We ran DFT-r2SCAN on tetragonal Cu5Si2S (P42/m) and found that its cell volume per atom is 13.8 A^3/atom.

When hexagonal Zn3BN3 (P63/m) is calculated with DFT-r2SCAN, the cell volume per atom is 11.9 A^3/atom.

When cubic TiNbMn2 (Fm-3m) is calculated with DFT-r2SCAN, the cell volume per atom is 13.7 A^3/atom.

When trigonal GaSb3O6 (P-3) is calculated with r2SCAN+rVV10, the cell volume per atom is 17.7 A^3/atom.

When rhombohedral KCo(CO3)2 (R-3) is calculated with r2SCAN+U, the cell volume per atom is 11.5 A^3/atom.

When orthorhombic Zn2PdIrS5 (Cmcm) is calculated with r2SCAN+rVV10, the cell volume per atom is 19.5 A^3/atom.

We ran DFT-r2SCAN on tetragonal Ba5Fe8Co2As10 (I4/m) and found that its cell volume per atom is 21.3 A^3/atom.

We ran DFT-r2SCAN on V2Cr3Si (P2/m) and found that its cell volume per atom is 12.3 A^3/atom.

We ran DFT-r2SCAN on orthorhombic silver sesquioxide (Ag2O3) (Fdd2) (no spin) and found that its cell volume per atom is 12.5 A^3/atom. In the lab, Ag2O3 (Fdd2) shows a volume of 12.36 Å³/atom (diffraction).

When rhombohedral Ni2SnRuO6 (R3) is calculated with r2SCAN+U+rVV10, the cell volume per atom is 10.6 A^3/atom.

When tetragonal Y2MoO5 (P4/m) is calculated with DFT-r2SCAN, the cell volume per atom is 13.2 A^3/atom.

When tetragonal AlO(NO3) (I-4) is calculated with r2SCAN+rVV10, the cell volume per atom is 10.9 A^3/atom.

When triclinic NiV11O18 (P1) is calculated with DFT-HSE06, the cell volume per atom is 10.0 A^3/atom.

When Ca21Bi8Br18 (Fm-3m) is calculated with HSEsol, the cell volume per atom is 34.3 A^3/atom.

We ran DFT-r2SCAN on triclinic SrCuS2O6 (P-1) and found that its cell volume per atom is 15.3 A^3/atom.

When orthorhombic Cu2PtSi (Cmcm) is calculated with DFT-r2SCAN, the cell volume per atom is 12.7 A^3/atom.

We ran DFT-r2SCAN on Sr4ZnO5 (Pnma) and found that its cell volume per atom is 16.4 A^3/atom.

When orthorhombic Ag2HfSiO5 (P212121) is calculated with DFT-r2SCAN, the cell volume per atom is 12.7 A^3/atom.

When Pd4Si3 (Pnma) (no spin) is calculated with DFT-r2SCAN, the cell volume per atom is 15.0 A^3/atom.

We ran DFT-r2SCAN on monoclinic CuZr2MoN4 (P21/m) and found that its cell volume per atom is 11.2 A^3/atom.

When orthorhombic dimagnesium silicate (Mg2SiO4) (Pmma) is calculated with DFT-r2SCAN, the cell volume per atom is 9.5 A^3/atom. As measured, Mg2SiO4 (Pnma) has a volume of 10.37 Å³/atom (diffraction).

We ran r2SCAN+rVV10 on NaCuTe (Pnma) and found that its cell volume per atom is 24.1 A^3/atom. Experimentally, NaCuTe (P4/nmm) has a volume of 22.73 Å³/atom (diffraction).

When V6ZnSn (Pmm2) (no spin) is calculated with DFT-r2SCAN, the cell volume per atom is 14.4 A^3/atom.

We ran r2SCAN+rVV10 on trigonal Pt3InAs5 (P-3) and found that its cell volume per atom is 18.8 A^3/atom.

We ran DFT-r2SCAN on Na3Cd4VS8 (P-4) and found that its cell volume per atom is 25.7 A^3/atom.

We ran DFT-r2SCAN on tetragonal lanthanum(II) fluoride (LaF2) (I4/mmm) (no spin) and found that its cell volume per atom is 16.7 A^3/atom.

We ran DFT-r2SCAN on cubic LiPdH3 (Pm-3m) and found that its cell volume per atom is 8.4 A^3/atom.

When monoclinic GeV2Se5 (Pm) is calculated with r2SCAN+rVV10, the cell volume per atom is 22.6 A^3/atom.

When orthorhombic KFe4N4 (Cmmm) is calculated with DFT-r2SCAN, the cell volume per atom is 15.8 A^3/atom.

We ran DFT-r2SCAN on orthorhombic CaZn2CoTe4 (Pmn21) and found that its cell volume per atom is 31.7 A^3/atom.

When monoclinic KLaReTcO6 (C2/m) is calculated with DFT-HSE06, the cell volume per atom is 12.4 A^3/atom.

When tetragonal HfZr4C4 (P41) is calculated with DFT-r2SCAN, the cell volume per atom is 14.5 A^3/atom.